Within MACE-MPA-0 (machine-learned potential), alpha-tungsten monoboride (I4_1/amd, no. 141) ((001)-plane biaxial strain: +1.6%, cell clamped out of plane) is found to have an energy relative to the unstrained structure of 15.53 meV per atom and an avg. in-plane stress (+ = tension) of 14.17 GPa.

Within DFT-PBEsol, a sheet of Bi2Te3 (remark: without LO-TO splitting) is found to have a highest optical phonon frequency at Γ of 148 1/cm.

Within PBE+D4, calcium copper oxychloride (Ca2CuO2Cl2) (I4/mmm, no. 139) ((001)-plane biaxial strain: +2.4%, cell clamped out of plane) is found to have an electronic density of states near the Fermi level (within about 0.2 eV) of 0.143 states/eV per atom.

Within DFT-PBE, a 2D form of ordered W0.5Mo0.5S2 (+0.75% in-plane biaxial strain) is found to have a calculated band gap of 1.55 eV.

perovskite RbMnF3 (Pm-3m) was studied in WC, where its maximum local spin moment equals 4.277 μB.

ordered Sn0.4Ge0.3Si0.3 (Imm2, no. 44) was studied in revTPSS (remark: doubtful), where its electronic density of states near the Fermi level (within about 0.2 eV) equals 0.075 states/eV per atom.

Measurements on Li (Im-3m) find a volume of 21.05 Å³/atom (20 K, diffraction). Within DFT-r2SCAN, bcc lithium metal is found to have a cell volume per atom of 21.2 A^3/atom.

In the lab, CaSi2 (R-3m) shows a formation enthalpy of -151 kJ/mol, or -0.522 eV/atom (C12, 298 K). Within DFT (LDA), 6R-calcium disilicide (R-3m, no. 166) (remark: doubtful: it includes the strain energy of another functional's geometry) is found to have an E_f of -0.44 eV/atom.

potassium tetrafluoroscandate (KScF4) (I-4m2, no. 119) (lattice parameters set to KGaF4 values) was studied in HSE03, where its calculated band gap equals 8.30 eV.

Within DFT (LDA), TiSiC2 (P3m1, no. 156) (remark: doubtful: it includes the strain energy of another functional's geometry) is found to have an E_f of -0.10 eV/atom.

Within PET-OMat-S (machine-learned potential), Hf2ZrNbO8 (Pmm2, no. 25) ((001) plane strained biaxially by +2%) is found to have an energy relative to the unstrained structure of 14.61 meV per atom and an avg. in-plane stress (+ = tension) of 10.12 GPa.

Within DFT-PBE, LaFe4Al8 (I4/mmm) is found to have an E_f of -0.39 eV/atom.